Calculated properties

Task: estimate the GGA-PBEsol result for GeC5 (space group P3m1) (+1.2% biaxial strain in the (0001) plane).
Answer: lattice parameter a 2.800 angstrom, unit-cell parameter c 6.870 angstrom, density ρ 4.724 g/cc, mean nearest-neighbour (NN) spacing 1.595 angstrom, minimum first-shell coordination distance d_min of C 1.503 angstrom and longest center-to-vertex distance in the C coordination polyhedron 1.698 angstrom

Task: estimate the GGA-PBEsol result for titanium tantalum aluminum carbide (Ti₃Ta₃Al₂C₄) (space group P3̄m1) (remark: without LO-TO splitting).
Answer: ω_max(Γ) 674 cm⁻¹

Task: estimate the GGA-PBE result for Co2Au2In3Al3 (space group Pm) (+1.2% biaxial strain in the (001) plane).
Answer: volume 18.2 Å³/atom

Task: estimate the GFN1-xTB (tight binding) result for W3MoS8 (space group Imm2) (+1.5% biaxial strain in the (010) plane).
Answer: volume 17.6 Å³/atom

Q: What does GGA-PBE give for In4Ga3P2As5 (space group R3m) (-1.2% biaxial strain in the (0001) plane)?
A: The (0001) out-of-plane strain is 0.623 %.

Task: estimate the GGA-PBEsol result for HfZrS4 (space group R-3m).
Answer: enthalpy of formation -1.36 eV per atom

Q: What does r²SCAN give for ordered Si₀.₅Ge₀.₅O₂ (space group P1) (remark: doubtful)?
A: The hole effective mass (harmonic mean over directions) is 5.616 m₀.

Q: What does vdW-DF-C09 give for B2 MgAg (-1.5% biaxial strain in the (111) plane)?
A: The D(E) averaged from about 0.2 eV below to about 0.2 eV above EF is 0.280 states/eV per atom, the Fermi-surface average of vF is 13.07 10⁵ m/s, the strain energy is 5.172 meV per atom and the mean in-plane stress (negative in compression) is -2.913 GPa.

Q: What does GGA-PBEsol give for BaYMn2O5 (space group P4/mmm) (+2.4% uniaxial strain along [001], other dimensions held) (remark: not the ground state)?
A: The magnetic moment is 0.91 μ_B/atom.
When unstrained BaYMn2O5 (P4/nmm) is measured, the saturation moment per atom is 0.1056 μB (powder, magnetization).

Task: estimate the rigid-ion Morse (force field) result for ordered Sn₀.₅Si₀.₅O₂ (space group Cmmm) (at 2 GPa) (remark: without LO-TO splitting).
Answer: ω_max(Γ) 949 cm⁻¹

Task: estimate the GGA-PBE result for scandium aluminum nitride (Sc₅AlN₆) (space group C2/m) (+3% biaxial strain in the (001) plane).
Answer: strain energy 27.09 meV per atom and mean in-plane stress (negative in compression) 12.82 GPa

Task: estimate the GGA-PBE result for HfZrGeSiO₈ (space group I4̄) (+0.75% uniaxial strain along [100]).
Answer: volume 10.3 Å³/atom

Task: estimate the GGA-PBEsol result for an atomically thin sheet of chromium molybdenum oxide (CrMoO₆) (-0.5% biaxial strain in its plane) (remark: doubtful).
Answer: ionization potential (IP) 8.59 eV

Task: estimate the GGA-PBE result for the Y-Mn-Sn compound YMn₆Sn₆ (space group P6/mmm) (-1.2% uniaxial strain along [0001]).
Answer: D(E) averaged from about 0.4 eV below to about 0.4 eV above EF 0.583 states/eV per atom, spin polarization around the Fermi energy -16.44 %, largest atomic spin magnetic moment 2.315 μ_B, strain energy 1.774 meV per atom and uniaxial stress (+ tensile, − compressive) -2.668 GPa
In the lab, unstrained YMn6Sn6 (P6/mmm) shows an ordered moment of 2.25 μB (for Mn, 2 K, neutron diffraction).

Q: What does TPSS give for Mn₃SeO₆ (space group R3̄)?
A: The D(E) averaged from about 0.4 eV below to about 0.4 eV above EF is 0.277 states/eV per atom, the spin polarization around the Fermi energy is 99.97 % and the largest atomic spin magnetic moment is 3.958 μ_B.

Task: estimate the DFT-LDA result for La2Mn3AuSi4 (space group P-4m2) (+1% biaxial strain in the (001) plane).
Answer: (001) out-of-plane strain -1.329 %

Q: What does GGA-PBE give for L21 MnCo₂Ge?
A: The lattice parameter a is 5.732 angstrom, the density ρ is 8.658 g/cc and the mean nearest-neighbour (NN) spacing is 2.482 angstrom.
Experiment gives it a = 5.76 Å (polycrystal, 295 K, X-ray diffraction).

Q: What does PW91 give for delta-NbN (on the lattice of HfN)?
A: The D(E) averaged from about 0.2 eV below to about 0.2 eV above EF is 0.540 states/eV per atom.

Q: What does AM05 give for TiSiO₄ (space group P6₃mc)?
A: The computed direct gap Eg,dir is 4.048 eV.

Task: estimate the MACE-MPA-0 (machine-learned potential) result for CaMoO₂S (space group P4/mmm).
Answer: volume 16.7 Å³/atom

Task: estimate the GGA-PBEsol result for ordered Hf₀.₂₅Zr₀.₇₅O₂ (space group P4̄m2) (+2% uniaxial strain along [110], other dimensions held).
Answer: mean nearest-neighbour (NN) spacing 2.080 angstrom, minimum first-shell coordination distance d_min of Zr 2.082 angstrom and longest center-to-vertex distance in the Zr coordination polyhedron 2.083 angstrom

Q: What does PET-MAD-S 1.6 (machine-learned potential) give for rutile-type RuO₂?
A: The bulk modulus K is 244 GPa.
Measurements on it find a bulk modulus of 270 GPa (rutile, K' assumed 4).

Q: What does PW91 give for half-Heusler HfPtGe?
A: The bulk modulus K is 151 GPa.

Q: What does PET-OMAD-S (machine-learned potential) give for the Zr-Cd compound ZrCd₂ (space group I4/mmm)?
A: The softest optical mode frequency at q = 0 (negative if unstable) is 97.21 cm⁻¹.

Q: What does GGA-PBE give for the Mo-Ru compound MoRu (space group P6̄m2)?
A: The D(E) averaged from about 0.2 eV below to about 0.2 eV above EF is 0.924 states/eV per atom and the Fermi-surface average of vF is 4.933 10⁵ m/s.

Task: estimate the GGA-PBEsol result for YSc3GaN5 (space group R3m) (on the lattice of YSc3InN5).
Answer: mean nearest-neighbour (NN) spacing 2.275 angstrom and mean bond length between the Ga site and its 6 nearest neighbours 2.231 angstrom

Q: What does PET-OMat-S (machine-learned potential) give for orthorhombic MgGeN₂ (-1.5% biaxial strain in the (001) plane)?
A: The volume is 11.8 Å³/atom.

Task: estimate the r²SCAN result for NbSiC₂ (space group P3m1) (+2.4% uniaxial strain along [0001]).
Answer: average transverse strain -0.510 %

Task: estimate the PBE+D3(BJ) result for Mo4SeS7 (space group Cm) (+0.75% biaxial strain in the (001) plane).
Answer: longest center-to-vertex distance in the Se coordination polyhedron 2.524 angstrom and (001) out-of-plane strain -0.270 %

Task: estimate the GGA-PBEsol result for indium gallium aluminum sulfide (In₂GaAlS₆) (space group P6̄m2) (remark: without LO-TO splitting).
Answer: ω_max(Γ) 443 cm⁻¹

Q: What does GGA-PBEsol give for Si₂SnGeO₈ (space group Cmm2)?
A: The density ρ is 5.607 g/cc, the mean nearest-neighbour (NN) spacing is 1.819 angstrom, the lattice parameter a is 6.139 angstrom, the length of lattice vector b is 6.275 angstrom, the unit-cell parameter c is 5.773 angstrom and the mean bond length between the Si site and its 6 nearest neighbours is 1.814 angstrom.

Q: What does GGA-PBEsol give for an atomically thin sheet of calcium iodide (CaI₂)?
A: The CBM depth below vacuum is 2.93 eV.